First-principles data

Compound  Symmetry  Case  Method  Result  measured
Zr3TiO8  P-43m  -1.6% biaxial strain in the (001) plane  HSEsol  calculated min. direct gap 5.135 eV  -
Cu2ZnSnSe4 (CZTSe)  I-42m, No. 121  -  DFT-HSE06  calculated min. direct gap 0.710 eV  Cu2ZnSnSe4 (I-4): band gap 1.0 eV
AgSeO3  P21/m  +4.5% biaxial strain in the (001) plane  DFT-HSE06  calculated min. direct gap 2.323 eV; strain energy 17.13 meV atom⁻¹; ⟨σ∥⟩ (tension positive) 4.321 GPa  -
B2CSe  I-42d, No. 122  -  DFT-HSE06  calculated min. direct gap 1.589 eV; hole eff. mass (directional harmonic avg.) 0.333 mₑ  -
Sr2GeSe4  P21/m, No. 11  -  DFT-HSE06  calculated min. direct gap 2.365 eV  Sr2GeSe4 (Ama2): band gap 2.0 eV (optical)
In2GaAlSb3As  P1, No. 1  -  PBEsol0  calculated min. direct gap 1.558 eV  -
TlPbTeCl  R3m  -  MGGAC  calculated min. direct gap 1.459 eV  -
CO2 (carbon dioxide)  R-3m, No. 166  at a pressure of 1.5 GPa  QSGW  calculated min. direct gap 13.07 eV  -
Si2C3  I-4m2, No. 119  at a pressure of 10 GPa  DFT-HSE06  calculated min. direct gap 2.543 eV  -
Ag2Al2SSe3  C2, No. 5  -  DFT-r2SCAN  calculated min. direct gap 1.971 eV  -
MgZnO2  R3m  -  DFT-HSE06  calculated min. direct gap 3.388 eV  MgZnO2 (alloy, P63mc): band gap 4.5 eV (film)
thallium indium ruthenium hydride (TlInRuH6)  P312, No. 149  -  DD-RSH-CAM  calculated min. direct gap 2.791 eV  -